Calculated properties

Nb$_6$InSn in Pm$\bar{3}$
functional: PBE
heat of formation: -0.1 eV per atom

Na$_6$CS in P$\bar{6}$m2
functional: PET-OMat-S (machine-learned potential)
heat of formation: 0.1 eV per atom

Pd3Ni3GeSi2 in Pm
functional: PET-OMat-S (machine-learned potential)
heat of formation: -0.5 eV per atom

Ta$_2$VN$_3$ in P$\bar{6}$
functional: PBE
remark: doubtful: it includes the strain energy of another functional's geometry
heat of formation: -1.1 eV per atom

C3Si5 in R3m
functional: PBE
heat of formation: 0.2 eV per atom

RuCoNi$_2$ in F$\bar{4}$3m
functional: SevenNet-l3i5 (machine-learned potential)
heat of formation: 0.2 eV per atom

ReSeTe in P$\bar{6}$m2
functional: PBE
remark: doubtful: it includes the strain energy of another functional's geometry
heat of formation: 0.2 eV per atom

SnGe$_3$Te$_4$ in R$\bar{3}$m
functional: PBE
heat of formation: -0.1 eV per atom

VS$_2$ (vanadium(IV) sulfide) in P$\bar{3}$m1
functional: PBE+D3(BJ)
heat of formation: -1.0 eV per atom

Hf$_3$SnS$_8$ in P2/m
functional: PBE+D3(BJ)
heat of formation: -1.4 eV per atom

Bi$_2$Te$_3$ (dibismuth tritelluride) in R$\bar{3}$m
functional: MACE-MPA-0 (machine-learned potential)
remark: doubtful: it includes the strain energy of another functional's geometry
heat of formation: -0.3 eV per atom
expt.: formation enthalpy = -77.4 kJ/mol, or -0.1604 eV/atom (298 K)

CuCdGe$_2$O$_6$ in R3
functional: r2SCAN+D3(BJ)
remark: doubtful: it includes the strain energy of another functional's geometry
heat of formation: -1.5 eV per atom

LiSb$_2$ in Cmcm
functional: PBEsol
heat of formation: -0.2 eV per atom

CoNiCu$_2$ in P4mm
functional: SCAN
remark: doubtful: it includes the strain energy of another functional's geometry
heat of formation: 0.1 eV per atom

In$_4$AsSb$_3$ in Cmmm
functional: r²SCAN
heat of formation: 0.1 eV per atom

BiVS4 in P2/m
functional: LDA
remark: doubtful: it includes the strain energy of another functional's geometry
heat of formation: -0.6 eV per atom

SiO$_2$ (silicon(IV) oxide) in Cc
functional: MACE-MPA-0 (machine-learned potential)
heat of formation: -3.0 eV per atom
expt.: formation enthalpy = -907.4 kJ/mol (298.15 K, assessed thermochemical data)

Ba$_2$BiTaO$_6$ in Fm$\bar{3}$m
functional: LDA
heat of formation: -2.9 eV per atom

Mg$_4$HfZrO$_8$ in C2/m
functional: rVV10
remark: doubtful: it includes the strain energy of another functional's geometry
heat of formation: -3.2 eV per atom

In$_2$Al$_2$P$_3$Sb in Amm2, Ima2 configuration
functional: r²SCAN
remark: doubtful: it includes the strain energy of another functional's geometry
heat of formation: -0.4 eV per atom

H$_2$GeMoO$_6$ in R$\bar{3}$
functional: PBE
heat of formation: -1.2 eV per atom

Li$_5$Cl$_4$Br in R$\bar{3}$m
functional: r2SCAN+D4
remark: doubtful: it includes the strain energy of another functional's geometry
heat of formation: -2.1 eV per atom

Sc$_2$PbSnO$_6$ in R$\bar{3}$
functional: SevenNet-l3i5 (machine-learned potential)
heat of formation: -2.4 eV per atom

Sc$_3$TiN$_4$ in Pm$\bar{3}$m
functional: PBEsol
heat of formation: -2.0 eV per atom